Compound	Space group	measured	Functional	Volume [Å^3/atom]
BMoO₃	R3̄c, #167	-	r2SCAN meta-GGA	10.0
Ag₄Ca₃Si₃	Cmcm, #63	-	r2SCAN meta-GGA	20.5
AsSbSe₄	Cm, #8	-	r2SCAN+rVV10	25.4
Mn₂Te₅Y₂	R3̄m, #166	-	r2SCAN+rVV10	32.6
O₆ReTi₂	P2₁/c, #14	-	r2SCAN+U	10.7
Au₄Cu₂O₃	R3̄m, #166	-	r2SCAN meta-GGA	13.2
gallium monoxide	Pnnm, #58	-	r2SCAN meta-GGA	14.8
Au₂CrO₆Pt	Cccm, #66	-	r2SCAN+U	11.7
AuOSc	P1̄, #2	-	r2SCAN meta-GGA	14.7
Ag₄S₃Zn	R3̄m, #166	-	r2SCAN+rVV10	18.5
CuFeMgO₃	P4/nmm, #129	-	r2SCAN+U	9.7
Cu₃KNi₅	P3, #143	-	r2SCAN meta-GGA	16.7
Mg2CdBi2	P-4m2	-	r2SCAN meta-GGA	31.8
LuCuO3	P63cm	-	r2SCAN+U	11.7
nickel metavanadate	P2₁/c, #14	NiV2O6 (P-1): volume 10.88 Å³/atom (diffraction)	r2SCAN meta-GGA	10.1
GeSn₃Te₄	R3m, #160	-	r2SCAN+rVV10	31.2
WC-type ruthenium monoboride	-	-	r2SCAN meta-GGA	10.1
Ba₂NiO₁₂Te₃	R3̄m, #166	-	r2SCAN+U	14.4
Cd₄Hg₃I₂Te₆	Cm, #8	-	r2SCAN+rVV10	35.6
Ga₂N₂O₈Sn₂	P2₁, #4	-	r2SCAN+rVV10	11.9
Fe2W2O9	Cmc21	-	r2SCAN+U	14.1
AlB₂O₆Sc	C2/c, #15	-	r2SCAN meta-GGA	8.1
CuO₆V₂Zn	P1, #1	-	r2SCAN+U	9.9
YRh3B2	P6/mmm	-	r2SCAN meta-GGA	13.1